Q: What does rVV10 give for orthorhombic germanium selenide (GeSe) in Cmcm?
A: The volume is 27.3 Å³/atom.
In the lab, GeSe (Pnma) shows a volume of 22.91 Å³/atom (diffraction).

Task: estimate the DFT-PBEsol result for tetragonal IrRh2 in I4/mmm.
Answer: volume 13.7 Å³/atom

Task: estimate the PBEsol0+SOC result for orthorhombic Ba4SbI4Cl in Immm.
Answer: volume 44.2 Å³/atom

Task: estimate the DFT-r2SCAN result for orthorhombic Y2Rh2In in Immm.
Answer: volume 21.3 Å³/atom

Q: What does MACE-MPA-0+D3(BJ) (machine-learned potential) give for AsSBr in P21/m?
A: The volume is 26.1 Å³/atom.

Q: What does DFT-HSE06 give for tetragonal ZrTi3Ge2 in I4mm?
A: The volume is 17.1 Å³/atom.

Task: estimate the HISS result for orthorhombic TaVIr2O8 in Immm (biaxial ε∥ = +0.5%, (001) plane).
Answer: volume 10.7 Å³/atom

Q: What does WC give for trigonal Ca2Au2PSb in P3m1 (at 4 gigapascals)?
A: The volume is 20.8 Å³/atom.

Q: What does DFT-r2SCAN give for monoclinic Cs4H4SeS3 in Cm?
A: The volume is 32.0 Å³/atom.

Task: estimate the rev-vdW-DF2 result for tetragonal HfTiSi2S8 in I-4m2.
Answer: volume 20.0 Å³/atom

Q: What does PET-OMat-S (machine-learned potential) give for tetragonal CsRbCaCl4 in I4mm (biaxial ε∥ = -2.4%, (001) plane)?
A: The volume is 34.6 Å³/atom.

Q: What does HSE06+D3(BJ) give for rhombohedral CB4Cl6O in R3m (at 3 gigapascals)?
A: The volume is 18.1 Å³/atom.
Experiment gives CB4Cl6O (R3m) at ambient pressure a volume of 22.69 Å³/atom (292 K, diffraction).

Q: What does DFT-PBEsol give for rhombohedral LaAgAu3In in R3m?
A: The volume is 20.5 Å³/atom.

Q: What does DFT-r2SCAN give for orthorhombic Pb4GeTe5 in Immm?
A: The volume is 33.3 Å³/atom.

Q: What does r2SCAN+D3(BJ)-ATM give for orthorhombic BaCdLa2O5 in Immm?
A: The volume is 16.9 Å³/atom.

Task: estimate the BEEF-vdW result for Na5Al2 in R-3m.
Answer: volume 27.0 Å³/atom

Task: estimate the optB88-vdW result for TaRu3 in P63/mmc.
Answer: volume 14.8 Å³/atom

Task: estimate the MACE-MPA-0 (machine-learned potential) result for tiemannite (mercury selenide) (-1.5% strain applied along the [111] axis).
Answer: volume 30.9 Å³/atom
As measured, unstrained HgSe (F-43m) has a volume of 28.07 Å³/atom (diffraction).

Task: estimate the DFT-PBEsol result for AuAl in P4/nmm.
Answer: volume 16.5 Å³/atom

Task: estimate the MACE-MPA-0 (machine-learned potential) result for cubic BaMoO3.
Answer: volume 14.3 Å³/atom

Task: estimate the PET-OMat-S+D3(BJ) (machine-learned potential) result for orthorhombic Mg3ZnO4 in Pmmm.
Answer: volume 9.5 Å³/atom

Q: What does DFT (LDA) give for rhombohedral CsRhF6 in R-3?
A: The volume is 15.0 Å³/atom.

Q: What does rigid-ion Morse (force field) give for rhombohedral barium titanate (remark: doubtful)?
A: The volume is 12.8 Å³/atom.
Measurements on it find a volume of 12.84 Å³/atom (diffraction).

Task: estimate the DFT-HSE06 result for tetragonal GaAl4N2P3 in I-4m2.
Answer: volume 15.7 Å³/atom